DFT results

ordered Sn$_{0.25}$Si$_{0.75}$ in No. 115, uniaxial strain ∥ [100]: -0.8%; r2SCAN; lattice constant c: 5.768 Å; mass density: 3.620 g/cm^3; mean nearest-neighbour (NN) spacing: 2.433 Å; d$_{min}$(Si–first shell): 2.389 Å; d$_{max}$ from Si to its first coordination shell: 2.561 Å; strain averaged over the two transverse directions: 0.165 %
CdCl2-type CdBr$_{2}$, uniaxial strain ∥ [11$\bar{2}$0]: +3%; PBE+D3(BJ); lattice constant c: 18.70 Å; mass density: 5.131 g/cm^3; mean nearest-neighbour (NN) spacing: 2.773 Å; d$_{min}$(Br–first shell): 2.773 Å; d$_{max}$ from Br to its first coordination shell: 2.823 Å; strain averaged over the two transverse directions: -0.933 %; vs measured: unstrained CdBr2 (C19, R-3m): density = 5.192 g/cm³; unstrained CdBr2 (trigonal, R-3m): a = 3.965, c = 18.7 Å
ordered PdGe$_{0.5}$Si$_{0.5}$ in No. 123; PBEsol (remark: doubtful); lattice constant c: 6.677 Å
WC-type NbN in No. 187, uniaxial strain ∥ [11$\bar{2}$0]: -1%; PBEsol; lattice constant c: 2.860 Å; mass density: 8.377 g/cm^3; mean nearest-neighbour (NN) spacing: 2.210 Å; d$_{min}$(Nb–first shell): 2.210 Å; d$_{max}$ from Nb to its first coordination shell: 2.219 Å; strain averaged over the two transverse directions: 0.227 %; vs measured: unstrained NbN (P-6m2): a = 2.94, c = 2.79 Å (diffraction); unstrained NbN (fcc, Fm-3m): density = 8.47 g/cm³
hexagonal Li3P in P63/mmc; PBEsol (remark: doubtful); lattice constant c: 7.558 Å; mean nearest-neighbour (NN) spacing: 2.476 Å; vs measured: a = 4.26, c = 7.58 Å (Na3As type)
3R-CaSi$_{2}$ in No. 166, uniaxial strain ∥ [1$\bar{1}$00]: -1.2%; PBEsol; lattice constant c: 15.69 Å; mass density: 2.451 g/cm^3; mean nearest-neighbour (NN) spacing: 2.611 Å; d$_{min}$(Si–first shell): 2.391 Å; d$_{max}$ from Si to its first coordination shell: 2.400 Å; strain averaged over the two transverse directions: 0.272 %; vs measured: unstrained CaSi2 (3-layer polytype, R-3m): a = 3.825, c = 15.882 Å (powder X-ray diffraction); unstrained CaSi2 (C12, R-3m): density = 2.5 g/cm³
Al$_{2}$BP$_{3}$ in No. 119, uniaxial strain ∥ [100]: +0.5%; PBEsol; lattice constant c: 15.98 Å; mass density: 2.524 g/cm^3; mean nearest-neighbour (NN) spacing: 2.202 Å; d$_{min}$(B–first shell): 2.088 Å; d$_{max}$ from B to its first coordination shell: 2.095 Å; strain averaged over the two transverse directions: -0.103 %
wurtzite BN, -1% (10$\bar{1}$0) biaxial strain; PBEsol; lattice constant c: 4.163 Å; mass density: 3.564 g/cm^3; mean nearest-neighbour (NN) spacing: 1.550 Å; d$_{min}$(B–first shell): 1.550 Å; d$_{max}$ from B to its first coordination shell: 1.559 Å; strain along the (10$\bar{1}$0) plane normal: 0.217 %; vs measured: unstrained BN (wurtzite, P63mc): a = 2.553, c = 4.228 Å (XRD), density = 3.48 g/cm³ (300 K)
ordered In$_{0.5}$Al$_{0.5}$N in No. 156, -1.2% (10$\bar{1}$0) biaxial strain; PBEsol; lattice constant c: 5.389 Å; mass density: 5.539 g/cm^3; mean nearest-neighbour (NN) spacing: 1.943 Å; d$_{min}$(N–first shell): 1.856 Å; d$_{max}$ from N to its first coordination shell: 2.162 Å; strain along the (10$\bar{1}$0) plane normal: 0.962 %
CaGa$_{2}$ in No. 166; PBEsol (remark: doubtful); lattice constant c: 17.73 Å
tetragonal PbTiO$_{3}$ in No. 99, -1% (001) biaxial strain; PBEsol (remark: doubtful); lattice constant c: 4.409 Å; vs measured: unstrained PbTiO3 (tetragonal perovskite, P4mm): a = 3.904, c = 4.15 Å (298 K)
KZnSb in P63/mmc; PBEsol (remark: doubtful); lattice constant c: 10.44 Å; vs measured: a = 4.54, c = 10.5 Å
alpha-quartz BeF$_{2}$ in No. 152; PBEsol; lattice constant c: 5.195 Å; mass density: 2.313 g/cm^3; mean nearest-neighbour (NN) spacing: 1.552 Å; vs measured: a = 4.733, c = 5.179 Å (α-quartz type); BeF2 (amorphous): density = 1.986 g/cm³ (298 K)
magnesite (MgCO3) in R-3c, +0.8% biaxial strain in the (10-10) plane; PBEsol; lattice constant c: 15.00 Å; mass density: 2.982 g/cm^3; mean nearest-neighbour (NN) spacing: 1.455 Å; d$_{min}$(C–first shell): 1.293 Å; d$_{max}$ from C to its first coordination shell: 1.294 Å; strain along the (10$\bar{1}$0) plane normal: -0.458 %; vs measured: unstrained MgCO3 (magnesite, R-3c): a = 4.633, c = 15.016 Å, density = 3 g/cm³ (288 to 293 K)
2H-SiC in No. 186, -2.25% (10$\bar{1}$0) biaxial strain; PBEsol; lattice constant c: 4.937 Å; mass density: 3.337 g/cm^3; mean nearest-neighbour (NN) spacing: 1.860 Å; d$_{min}$(C–first shell): 1.860 Å; d$_{max}$ from C to its first coordination shell: 1.874 Å; strain along the (10$\bar{1}$0) plane normal: 0.803 %; vs measured: unstrained SiC (2H wurtzite, P63mc): density = 3.2 g/cm³ (single crystal, X-ray density, X-ray diffraction); unstrained SiC (2H, P63mc): a = 3.076, c = 5.058 Å
delafossite CuLaO2 in R-3m; PBEsol (remark: doubtful); lattice constant c: 16.81 Å; vs measured: a = 3.833, c = 17.092 Å (delafossite)
BaAl$_{4}$ in No. 69; PBEsol; lattice constant c: 11.27 Å; mass density: 3.551 g/cm^3; mean nearest-neighbour (NN) spacing: 2.835 Å; mean separation ⟨d⟩ between barium and its 16 closest neighbors: 3.533 Å; vs measured: BaAl4 (I4/mmm): density = 3.54 g/cm³ (X-ray density)
B$_{2}$NAs in No. 115, -1% (100) biaxial strain; r2SCAN; lattice constant c: 4.237 Å; mass density: 4.877 g/cm^3; mean nearest-neighbour (NN) spacing: 1.770 Å; d$_{min}$(N–first shell): 1.700 Å; d$_{max}$ from N to its first coordination shell: 1.718 Å; strain along the (100) plane normal: 0.340 %
KO in No. 194; PBEsol (remark: doubtful); lattice constant c: 8.852 Å
Ba2CuO2Cl in R-3m, +1.5% uniaxial strain along [0001]; PBEsol; lattice constant c: 28.54 Å; mass density: 4.605 g/cm^3; mean nearest-neighbour (NN) spacing: 2.294 Å; d$_{min}$(Cl–first shell): 3.306 Å; d$_{max}$ from Cl to its first coordination shell: 3.306 Å; strain averaged over the two transverse directions: -0.443 %; vs measured: unstrained Ba2CuO2Cl (R-3m): a = 4.264, c = 28.57 Å (X-ray diffraction)
scheelite SrWO4 in I41/a; PBEsol (remark: doubtful); lattice constant c: 11.85 Å; vs measured: a = 5.4, c = 11.91 Å (scheelite type)
CdCl$_{2}$ in No. 166, uniaxial strain ∥ [11$\bar{2}$0]: +0.8%; PBE+D3(BJ); lattice constant c: 17.42 Å; mass density: 4.047 g/cm^3; mean nearest-neighbour (NN) spacing: 2.649 Å; d$_{min}$(Cd–first shell): 2.649 Å; d$_{max}$ from Cd to its first coordination shell: 2.661 Å; strain averaged over the two transverse directions: -0.267 %; vs measured: unstrained CdCl2 (CdCl2 type, R-3m): c = 17.457 Å; unstrained CdCl2 (R-3m): density = 4.05 g/cm³ (298 K)
α-LiAlO2 in R-3m, +0.8% biaxial strain in the (11-20) plane; PBEsol; lattice constant c: 14.31 Å; mass density: 3.347 g/cm^3; mean nearest-neighbour (NN) spacing: 1.967 Å; d$_{min}$(O–first shell): 1.918 Å; d$_{max}$ from O to its first coordination shell: 2.124 Å; strain along the (11$\bar{2}$0) plane normal: -0.223 %; vs measured: unstrained LiAlO2 (α, R-3m): a = 2.8, c = 14.216 Å, density = 3.401 g/cm³
tetragonal AgGaS$_{2}$; PBEsol (remark: doubtful); lattice constant c: 10.49 Å; vs measured: a = 5.757, c = 10.304 Å (X-ray diffraction)